Calculated properties

| Compound | Space group | System | experimental value | Method | Cell volume per atom [Å³/atom] |
|---|---|---|---|---|---|
| infinite-layer CaCoO2 | P4/mmm | +1% uniaxial strain along [100] | - | rigid-ion Morse (force field) | 12.2 |
| Ti | P6/mmm | -0.8% biaxial strain in the (11-20) plane | unstrained Ti (P63/mmc): volume = 17.64 Å³/atom (diffraction) | EAM (force field) | 17.3 |
| MoTiV4 | F-43m | +0.8% uniaxial strain along [001] | - | CHGNet 0.3.0 (machine-learned potential) | 14.4 |
| Ba2TiMoO6 | P4/mmm | - | - | SevenNet-l3i5 (machine-learned potential) | 13.8 |
| BiFLiN | R3m | - | - | PET-MAD-S 1.6+D3(BJ) (machine-learned potential) | 14.2 |
| Pb2TiNbO6 | P4/mmm | - | - | PET-OMat-S (machine-learned potential) | 13.3 |
| face-centered cubic cobalt | - | - | volume = 11.13 Å³/atom (diffraction) | r2SCAN | 10.8 |
| ordered AlP0.875As0.125 | R3m | -1.5% biaxial strain in the (0001) plane | - | PET-OMAD-S (machine-learned potential) | 20.3 |